{"formula": "A15 V3Pt", "sg": "Pm-3n", "case": "[110] axis strained uniaxially by -0.75%", "xc": "PBEsol", "volume [Å³/atom]": 13, "observed": "unstrained V3Pt (Pm-3n): volume 13.89 Å³/atom (diffraction)"}
{"formula": "Ga4NPSbAs", "sg": "I-4", "xc": "HSE06", "volume [Å³/atom]": 20}
{"formula": "GeB2ZrS3O3", "sg": "P1", "xc": "r2SCAN+rVV10", "volume [Å³/atom]": 17}
{"formula": "stannite-type Cu2ZnGeSe4", "case": "[100] axis strained uniaxially by -3.6%", "xc": "LDA", "volume [Å³/atom]": 21, "observed": "unstrained Cu2ZnGeSe4 (I-42m): volume 21.73 Å³/atom (diffraction)"}
{"formula": "MoPt3Zn2", "sg": "P4/mmm", "xc": "LDA", "volume [Å³/atom]": 14}
{"formula": "PbMgZn2Se2Te2", "sg": "Cm", "xc": "PET-OMat-S (machine-learned potential)", "volume [Å³/atom]": 28}
{"formula": "ordered InAs0.25Sb0.75", "sg": "Pmm2", "xc": "r2SCAN", "volume [Å³/atom]": 33}
{"formula": "PN2Br5", "sg": "P1", "xc": "rev-vdW-DF2", "volume [Å³/atom]": 31}